{"compound": "W2CrSe4Te2", "space_group": "P3m1, no. 156", "system": "at 4 GPa", "method": "rev-vdW-DF2", "mean atomic volume [Å³ per atom]": 20.6}
{"compound": "LiNbIrAl", "space_group": "P-42m, no. 111", "system": "(100) biaxial strain, ε = +0.8%", "method": "HSEsol", "mean atomic volume [Å³ per atom]": 14.5}
{"compound": "Cs2ThCl6", "space_group": "Fm-3m", "measured": "Cs2ThCl6 (P-3m1): volume 33.68 Å³/atom (diffraction)", "method": "PET-OMat-S+D3(BJ) (machine-learned potential)", "mean atomic volume [Å³ per atom]": 34.6}
{"compound": "NbRh2Zn", "space_group": "Fm-3m, no. 225", "method": "r2SCAN", "mean atomic volume [Å³ per atom]": 14.7}
{"compound": "Li3AgH4Se4", "space_group": "P2", "method": "PBEsol", "mean atomic volume [Å³ per atom]": 17.8}
{"compound": "Mg4ZnHgAs4", "space_group": "P3m1, no. 156", "system": "-1.5% strain applied along the [0001] axis", "method": "HSE06", "mean atomic volume [Å³ per atom]": 20.7}
{"compound": "Au3Cd", "space_group": "I4/mmm, no. 139", "measured": "Au3Cd (P4/mmm): volume 17.46 Å³/atom (diffraction)", "method": "PET-OMat-S (machine-learned potential)", "mean atomic volume [Å³ per atom]": 18.6}
{"compound": "Cd2Hg3S2Se3", "space_group": "Cm, no. 8", "system": "(100) biaxial strain, ε = -1.2%", "method": "MACE-MPA-0 (machine-learned potential)", "mean atomic volume [Å³ per atom]": 28.8}
{"compound": "Hf4MoWPb2", "space_group": "P4/mmm", "method": "PBEsol", "mean atomic volume [Å³ per atom]": 19.9}
{"compound": "MgV2O4", "space_group": "I41/amd, no. 141", "system": "at 5 GPa", "measured": "MgV2O4 (Fd-3m) at ambient pressure: volume 10.66 Å³/atom (diffraction)", "method": "SevenNet-0 (machine-learned potential)", "remark": "doubtful", "mean atomic volume [Å³ per atom]": 10.8}
{"compound": "Pt2CuAl", "space_group": "P2/m, no. 10", "system": "+2% strain applied along the [001] axis", "method": "MACE-MPA-0 (machine-learned potential)", "mean atomic volume [Å³ per atom]": 14.6}
{"compound": "LaMnNP", "space_group": "P4/nmm, no. 129", "system": "(001) biaxial strain, ε = +1.5%", "method": "MACE-MPA-0 (machine-learned potential)", "mean atomic volume [Å³ per atom]": 14.8}
{"compound": "La3SnN2", "space_group": "I4/mmm, no. 139", "method": "PBEsol", "mean atomic volume [Å³ per atom]": 23.8}
{"compound": "corundum-type In2S3", "system": "-0.5% strain applied along the [11-20] axis", "measured": "unstrained In2S3 (R-3c): volume 21.83 Å³/atom (diffraction)", "method": "r2SCAN", "mean atomic volume [Å³ per atom]": 22.3}
{"compound": "CAuClSe", "space_group": "Cmcm", "system": "-1.5% biaxial strain in the (010) plane", "method": "r²SCAN+D3(BJ)", "mean atomic volume [Å³ per atom]": 25.7}
{"compound": "KCu4S3", "space_group": "P4/mmm, no. 123", "method": "r2SCAN", "mean atomic volume [Å³ per atom]": 17.3}